As measured, unstrained InP (zinc blende, F-43m) has a highest zone-centre phonon of 305 cm⁻¹ (single crystal, 300 K, Raman scattering). At the DFT-HSE06 level, rock-salt InP in Fm-3m (-1% biaxial strain in the (110) plane) (remark: without LO-TO splitting) shows a maximum zone-center phonon frequency (no LO-TO splitting) of 177 cm⁻¹.

According to HSE06+D3(BJ), ordered AlTe₀.₂₅Se₀.₂₅S₀.₅ in R3m, No. 160 has a softest optical mode frequency at q = 0 (negative if unstable) of 26.32 cm⁻¹.

At the r2SCAN+SOC level, Co₃MgC in Pm-3m, No. 221 (keeping the Co₃ZnC lattice) shows an average DOS within approximately ±0.2 eV of the Fermi level of 0.495 states/eV per atom, a maximum atom-resolved spin moment of 0.523 μB and a largest single-atom μ_orb (magnitude) of 0.035 μB.

At the DFT-PBEsol level, ordered EuCuSi₀.₅Ge₀.₅ in P-6m2, No. 187 shows an average DOS within approximately ±0.2 eV of the Fermi level of 2.136 states/eV per atom, a spin polarization near EF of 71.84 %, a shear modulus (VRH average) of 38.33 GPa, an aggregate Young's modulus Y (VRH) of 97.59 GPa, a C11 of 149.1 GPa and a C12 of 58.62 GPa.